{"formula": "Rh2MgSrGe2", "sg": "P-3m1, no. 164", "xc": "DFT (r2SCAN)", "intrinsic resistivity at 300 K [μΩ·cm]": 21.0}
{"formula": "Mo2C", "sg": "P-3m1, no. 164", "case": "in the Ta2C lattice", "xc": "DFT (r2SCAN)", "ab-plane electron-phonon resistivity at 300 K [μΩ·cm]": 23.61, "phonon-limited resistivity along the c axis at 300 K [μΩ·cm]": 15.86, "electron-phonon coupling strength λ": 0.623, "mean free path l_e of conduction electrons at 300 K [nm]": 4.127, "observed": "unstrained Mo2C (Pbcn): electron–phonon coupling constant 0.51 (polycrystal, by McMillan's formula, inverted McMillan formula); unstrained Mo2C (hexagonal, P63/mmc): resistivity 41 μΩ cm (single crystal, along c, approximate, annealed at 2200 C for 4 h); unstrained Mo2C (phase not stated): resistivity 71 μΩ cm"}
{"formula": "B3 BeS", "xc": "HSE06+D3(BJ)", "remark": "doubtful: it includes the strain energy of another functional's geometry", "enthalpy of formation [eV/atom]": -1.27, "observed": "formation enthalpy -234 kJ/mol (298 K)"}
{"formula": "Mg3YAu4", "sg": "P4/mmm", "xc": "DFT (r2SCAN)", "enthalpy of formation [eV/atom]": -0.68}
{"formula": "K4CdN2", "sg": "R-3m", "xc": "DD-r2SCANH", "computed band gap [eV]": 1.71}
{"formula": "Ni4AuSn3", "sg": "P4/mmm", "xc": "DFT-PBEsol", "K_0 [GPa]": 146}
{"formula": "Bi2Ba2O5", "sg": "P2_1/c, no. 14", "xc": "r2SCAN+D4", "enthalpy of formation [eV/atom]": -2.13}
{"formula": "CsSrI3", "sg": "Cmcm", "xc": "SG4", "computed smallest valence-to-conduction band gap at the same k-point [eV]": 3.827}